{"formula": "Mn2Cd3Te5", "sg": "No. 166", "case": "uniaxial strain ∥ [11-20]: +0.75%", "xc": "MACE-MPA-0 (machine-learned potential)", "remark": "not the ground state", "E_strain [meV atom⁻¹]": 0.222, "σ_uniaxial (tensile > 0) [GPa]": 0.350}
{"formula": "Nb2O2F3", "sg": "C2/c", "case": "+3% biaxial strain in the (001) plane", "xc": "r2SCAN meta-GGA", "E_strain [meV atom⁻¹]": 12.69, "average in-plane stress (tensile positive) [GPa]": 5.573}
{"formula": "ordered Al0.5Ga0.5P", "sg": "No. 115", "xc": "PET-OMAD-S+D3(BJ) (machine-learned potential)", "formation energy per atom [eV per atom]": -0.4}
{"formula": "Ni3Fe4", "sg": "No. 71", "case": "(001) plane strained biaxially by -3.6%", "xc": "GGA-PBEsol", "magnetic moment [μ_B/atom]": 1.7}
{"formula": "Sb2Se2Te", "case": "isolated sheet", "xc": "GGA-PBEsol", "remark": "doubtful", "E_vac − E_CBM [eV]": 4.8}
{"formula": "SnGe3O8", "sg": "Immm", "case": "+1.6% uniaxial strain along [010], other dimensions held", "xc": "GGA-PBEsol", "mean NN distance [Å]": 1.910, "distance from oxygen to the closest atom in its first coordination shell [Å]": 1.891, "longest O–neighbour distance in the first coordination sphere [Å]": 2.039}
{"formula": "tungsten trioxide (WO3)", "sg": "No. 221", "xc": "GGA-PBE", "volume per atom [Å3/atom]": 14, "measured": "WO3 (P21/c): volume = 13.24 Å³/atom (diffraction)"}
{"formula": "Ga2Al2P3As", "sg": "R3m", "xc": "GGA-PBE", "volume per atom [Å3/atom]": 22}
{"formula": "La3Hg", "sg": "I4/mmm", "xc": "MACE-MPA-0 (machine-learned potential)", "formation energy per atom [eV per atom]": -0.2}
{"formula": "VAgK2S4", "sg": "No. 70", "xc": "revPBE", "electron band mass [m_0]": 3.16}
{"formula": "NbGaSe2Te2", "sg": "No. 187", "xc": "SCAN", "N(E) within ~0.2 eV of EF [states/eV per atom]": 1.092}
{"formula": "SnNiMn2", "sg": "No. 40", "xc": "PET-OMat-S (machine-learned potential)", "volume per atom [Å3/atom]": 14}